1. AgVZr in P4/nmm: DFT (r2SCAN) formation energy 0.0 eV/atom
2. Al2In3PSb4 in R3m, +3% (0001) biaxial strain: r²SCAN+SOC energy relative to the unstrained cell 17.82 meV/atom, mean in-plane stress, positive in tension 2.945 GPa
3. AuZr in Cmcm: vdW-DF2 volume 22 Å³/atom
4. LiMgPdSn-type CoFeMnSi: vdW-DF-cx magnetic moment 1.0 μB/atom [lab value: saturation moment per atom 1.012 μB (5 K, SQUID magnetometry)]